K3YF6 [P21/c] by GGA-PBEsol (remark: without LO-TO splitting) -> highest phonon wavenumber at q = 0 (without LO–TO splitting) 459 cm⁻¹
Y3Al5O12 garnet by rev-vdW-DF2 -> mean atomic volume 10.9 Å3/atom [measured: volume 10.80 Å³/atom (293 K, diffraction)]
L12 YPd3 [Pm-3m] by BLYP -> lattice parameter a 4.207 Å [measured: a = 4.073 Å (diffraction)]
B2 TmZn by r²SCAN+D3 -> lattice parameter a 3.466 Å [measured: a = 3.516 Å (CsCl type, 298 K)]